According to DFT-r2SCAN, rhombohedral Li4SrP2 [R-3m, no. 166] has a net spin moment of 0.00 μB/atom.
According to DFT-r2SCAN, tetragonal La2SbO [P4/nmm, no. 129] has an atomic volume of 26.0 Å³ per atom.
At the DFT-r2SCAN level, tetragonal Gd2CuO4 (gadolinium cuprate) [I4/mmm, no. 139] shows an atomic volume of 12.8 Å³ per atom. When it is measured, the volume is 12.75 Å³/atom (diffraction).
According to DFT-r2SCAN, trigonal La3Ga5GeO14 (lanthanum gallogermanate) [P3, no. 143] (remark: without LO-TO splitting) has a highest-frequency Γ mode without LO–TO splitting of 772 cm⁻¹.
According to DFT-r2SCAN, tetragonal Zr4CoGa [P4/mcc, no. 124] (spin-paired calculation) has a volumetric mass density of 7.01 g/cm3, a cohesion energy of 5.37 eV atom⁻¹ and an electronic DOS g(EF) of 1.394 per eV per atom.
According to r2SCAN+rVV10, tetragonal ordered CeSb0.8As0.2 [I4/mmm, no. 139] has a ΔEf of -1.41 eV atom⁻¹.
According to DFT-r2SCAN, tetragonal NdTeF [P4/nmm, no. 129] has a maximum directional lattice thermal conductivity at 300 K from the Boltzmann transport equation with r2SCAN of 3.04 W m-1 K-1.
According to DFT-r2SCAN, the (010) surface of InSi3C3N [Pm] has a surface energy γ of 2.17 J/m2.
According to DFT-r2SCAN, rhombohedral CaSeO3 (calcium selenite) [R-3, no. 148] has a ΔEf of -2.02 eV atom⁻¹.
At the phonons alone in PBEsol, with the spins held in order, at 300 K level, tetragonal Fe2B [I4/mcm] shows an electron mean free path due to electron-phonon scattering at 300 K of 6.5 nm and a phonon contribution to the electrical resistivity at 300 K of 16.53 uOhm cm. Measurements on it find a resistivity of 38 μΩ cm (293 K).
At the HSE06, on the structure from r2SCAN+rVV10, of the electrons alone, at long wavelengths level, orthorhombic PdSeS [P2_12_12_1, no. 19] shows a HSE06-calculated refractive-index anisotropy Δn of 1.103 and a refractive index n (HSE06) of 3.242.
At the DFT-HSE06 level, monoclinic Lu2WO6 [P2/c, no. 13] shows a phonon thermal conductivity along a at 300 K from the BTE with HSE06 force constants of 4.36 W m-1 K-1, a phononic thermal conductivity κph parallel to the crystallographic b axis at 300 K from the BTE at the HSE06 level of 5.06 W m-1 K-1, a κL,c (300 K, BTE, HSE06) of 4.34 W m-1 K-1, a mean free path above which phonons carry half of the heat at 300 K (Boltzmann transport, HSE06) of 45.6 nm, a κL,avg (300 K, isotopically pure, BTE, HSE06) of 4.51 W m-1 K-1 and a proportion of heat-carrying phonon scattering due to 4-phonon interactions at 300 K (Peierls-Boltzmann equation, HSE06 hybrid functional) of 4.8 %.